Formula; Symmetry; Case; Functional; Remark; Atomic volume [Å³/atom]; experimental value
H2Kr; #136; -; r2SCAN+rVV10; doubtful; 28; -
In3Al2NAs4; Imm2; -; r²SCAN; -; 23; -
Mg2S3SeZn2; #156; -1% uniaxial strain parallel to [11-20]; PBEsol; -; 22; -
CaMg3Se4; #221; -; PBEsol; -; 22; -
BeCdMgSe4Zn; #82; -; Hartree-Fock; -; 25; -
BaCrF6; R-3m; at 12 GPa; PBEsol; -; 12; BaCrF6 (R-3m) at ambient pressure: volume 13.83 Å³/atom (diffraction)
La6LuO2Sc; #225; -; r²SCAN; -; 27; -
Lu2MgOY; #123; -; MS-PBEl; -; 22; -
Co4P4SSe3; #146; -; LDA+U; -; 13; -
HfLaNbO6; #163; (0001) plane strained biaxially by -0.5%; r²SCAN; -; 14; -
CaOTeZn; #186; -; r²SCAN; -; 21; -
Ga3Hf2Ni; #166; -; r²SCAN; -; 16; -